Computed values

Calculations on hcp lutecium (under biaxial strain of +2% in the (0001) plane) with PBE (remark: without LO-TO splitting) yield a top zone-centre optical mode of 128 cm^-1.
Calculations on InBNP (P3m1) with PET-OMAD-S (machine-learned potential) (remark: without LO-TO splitting) yield a top zone-centre optical mode of 898 cm^-1.
With LDA, we obtain for trinickel silicide (Pm3̄m) (+1.6% strain applied along the [111] axis) (remark: without LO-TO splitting) a top zone-centre optical mode of 347 cm^-1.
Calculations on wurtzite GaP (P63mc) with PBEsol (remark: without LO-TO splitting) yield a top zone-centre optical mode of 366 cm^-1. In the lab, GaP (zinc blende, F-43m) shows a highest zone-centre phonon of 367 cm⁻¹ (Raman spectroscopy).
Calculations on fluorite cadmium(II) fluoride with LDA (remark: without LO-TO splitting) yield a top zone-centre optical mode of 318 cm^-1. Experiment gives CdF2 (Fm-3m) a highest zone-centre phonon of 315 cm⁻¹ (300 K, Raman scattering).
Calculations on TaRhAl₂ (P4/mmm) (in the TaRhCo₂ lattice) with r2SCAN (remark: without LO-TO splitting) yield a top zone-centre optical mode of 476 cm^-1.
With PET-OMat-S (machine-learned potential), we obtain for WTa₂Pt (P4/mmm) (remark: without LO-TO splitting) a top zone-centre optical mode of 183 cm^-1.
Calculations on alpha-Ti (P63/mmc) (at 9 GPa) with GFN1-xTB (tight binding) (remark: without LO-TO splitting) yield a top zone-centre optical mode of 324 cm^-1.
Calculations on HfNbCN (P3m1) with MACE-MPA-0 (machine-learned potential) (remark: without LO-TO splitting) yield a top zone-centre optical mode of 615 cm^-1.
With PET-OMAD-S (machine-learned potential), we obtain for Ni2ZrSi2 (I4/mmm) (remark: without LO-TO splitting) a top zone-centre optical mode of 494 cm^-1.
With PBEsol, we obtain for calcite calcium carbonate (R3̄c) (remark: without LO-TO splitting) a top zone-centre optical mode of 1432 cm^-1. Experiment gives CaCO3 (calcite, R-3c) a highest zone-centre phonon of 1440 cm⁻¹ (powder, film, micro-Raman).
Calculations on CuAu-ordered Ga2AsP (P-4m2) with PET-OMAD-S (machine-learned potential) (remark: without LO-TO splitting) yield a top zone-centre optical mode of 340 cm^-1.
Calculations on In₂AlN₃ (I4̄m2) with PBEsol (remark: without LO-TO splitting) yield a top zone-centre optical mode of 647 cm^-1.
Calculations on BeCdSeTe (Pmm2) with PBEsol (remark: without LO-TO splitting) yield a top zone-centre optical mode of 464 cm^-1.
With PET-OMAD-S (machine-learned potential), we obtain for Al₂NP (P4̄m2) (remark: without LO-TO splitting) a top zone-centre optical mode of 533 cm^-1.
With PBEsol, we obtain for rock-salt scandium monobismuthide (Fm3̄m) (remark: without LO-TO splitting) a top zone-centre optical mode of 196 cm^-1.